Simulation summary

Within PBEsol, LiCo2Ge (space group I4/mmm) is found to have a calculated band gap of 0.00 eV.
Within rVV10, HfSn2S4Se2 (space group Cm) is found to have a volume of 24.8 Å³/atom.
Within r2SCAN+rVV10, MgTiN2 (space group I41/amd) (remark: doubtful: it includes the strain energy of another functional's geometry) is found to have an energy of formation of -1.65 eV/atom.
Within optB86b-vdW, hcp Au is found to have a density of states within about 0.2 eV of the Fermi level of 0.306 states/eV per atom and a mean Fermi velocity of 12.42 10⁵ m/s.
CoCuAl2 (space group P4/mmm) was studied in PBEsol+DMFT, where its largest lasting moment of a d shell in the paramagnet equals 0.270 μB, its largest instantaneous moment of a d shell equals 1.331 μB and its mass enhancement of the quasiparticles equals 1.426.
Within LDA+U, BaPbTi3O8 (space group Cm) is found to have a hole mass (harmonic mean over directions) of 1.700 m_e.
Within SCAN, PtPbS (space group Pca21) is found to have a density of states within about 0.4 eV of the Fermi level of 0.100 states/eV per atom.
Nb3W2Mo2 (space group R-3m) was studied in PET-OMAD-S (machine-learned potential), where its lowest optical phonon at the zone centre (negative if imaginary) equals 123.0 cm⁻¹.
Experimentally, TmAgTe2 (P-421m) has a = 7.091, c = 4.526 Å (low-temperature tetragonal, powder XRD) and a density of 7.78 g/cm³ (tetragonal, AgGdTe2 type, X-ray). Within PBEsol, TmAgTe2 (space group P-421m) is found to have a lattice constant a of 6.921 Å, a lattice constant c of 4.697 Å, a density of 7.854 g/cm³ and a mean distance to the nearest neighbour of 2.868 Å.
Within HSE12s+SOC, HfAlSi (space group Fdd2) is found to have a calculated band gap of 0.00 eV.
Within SevenNet-0 (machine-learned potential), Mg2YNbO6 (space group R3) (remark: without LO-TO splitting) is found to have a top optical phonon of 707 cm-1.
thortveitite-type In2Ge2O7 (space group C2/m) (+2.4% shear strain between [100] and [010]) was studied in HSE06, where its lowest optical phonon at the zone centre (negative if imaginary) equals 43.12 cm⁻¹.
Within r2SCAN, Ga2NP (space group R3m) is found to have a calculated band gap of 0.00 eV.
Within PET-OMAD-S (machine-learned potential), YAgSeS (space group P3m1) (1 + 1 superlattice) is found to have an energy of formation of -1.27 eV/atom.
MnAl5 (space group P-62m) (+1.5% biaxial strain parallel to (0001)) was studied in MN12-SX, where its calculated band gap equals 0.00 eV.
AlP (space group P42/mnm) was studied in r2SCAN, where its volume equals 21.4 Å³/atom.
Within SevenNet-0 (machine-learned potential), CsCl-type RhIn (space group Pm-3m) (-3% biaxial strain parallel to (001)) is found to have a lowest optical phonon at the zone centre (negative if imaginary) of 148.0 cm⁻¹.
Within SevenNet-l3i5 (machine-learned potential), Y3AlC (space group Pm-3m) (remark: without LO-TO splitting) is found to have a top optical phonon of 347 cm-1.
Within PET-OMAD-S (machine-learned potential), Si5Ge (space group P3m1) is found to have a volume of 20.4 Å³/atom.
Within rVV10, Pt3TeS5 (space group Cm) (uniaxially strained by -3% along [010]) is found to have a density of states within about 0.2 eV of the Fermi level of 0.095 states/eV per atom, an energy relative to the unstrained cell of 7.438 meV/atom and a uniaxial stress, positive in tension of -3.753 GPa.
Within r2SCAN, ordered Mg0.4Zn0.6O (space group R-3m) is found to have a mean lattice thermal conductivity at 300 K of 8.521 W/(m K), a lattice thermal conductivity across the c axis at 300 K of 9.591 W/(m K), a lattice thermal conductivity along the c axis at 300 K of 6.380 W/(m K) and a mean lattice thermal conductivity at 300 K with a single isotope of each element of 8.708 W/(m K).
ordered CdS0.2Se0.6Te0.2 (space group R3m) (uniaxially strained by -1.2% along [11-20]) was studied in PBE0+SOC, where its calculated smallest direct gap equals 1.100 eV, its energy relative to the unstrained cell equals 0.630 meV/atom and its uniaxial stress, positive in tension equals -0.575 GPa.
When HfO2 (phase not stated) is measured, the band gap is 5.8 eV. Within DD-RSH-CAM, antipolar orthorhombic HfO2 is found to have a calculated band gap of 7.02 eV.
Within PBEsol, MoAu3 (space group Pmmn) is found to have a net moment of 0.21 μB/atom.